Computed values

| Crystal | Symmetry | System | Method | Calculated smallest direct gap [eV] | observed |
|---|---|---|---|---|---|
| WO2 | - | sheet | HSE03 | 2.534 | - |
| SnGe3Br8 | P-6m2, hexagonal | - | HSE06@PBE | 2.917 | - |
| ScZn2CuSe4 | I-42m, tetragonal | - | DFT-HSE06 | 2.593 | - |
| antifluorite lithium telluride | Fm-3m, cubic | - | DFT-r2SCAN | 3.916 | - |
| Ga4In4SSe7 | Pm, monoclinic | +2.4% [010] uniaxial strain, lateral dimensions fixed | r2SCAN+D3(BJ) | 0.751 | - |
| cubic perovskite potassium tantalum oxide | - | - | vdW-DF-cx | 2.825 | smallest direct gap 4.35 eV (single crystal, spectroscopic ellipsometry) |
| α-silicon nitride | - | - | revPBE+D3(BJ) | 4.861 | optical gap 5.6 eV (powder, diffuse reflectance edge) |
| CdSnO2 | P4mm | - | LDA (VWN) | 0.981 | - |
| TiBi2MgO6 | R-3, rhombohedral | biaxially strained by +1.5% in the (0001) plane | B3LYP | 4.172 | - |
| Ba2SrWO6 | R-3 | - | DFT-HSE06 | 4.460 | - |
| PbGeTi2O6 | P4/mmm | - | DFT-HSE06 | 3.017 | - |
| GePtS2Se2 | P2/m, monoclinic | - | HSEsol | 0.745 | - |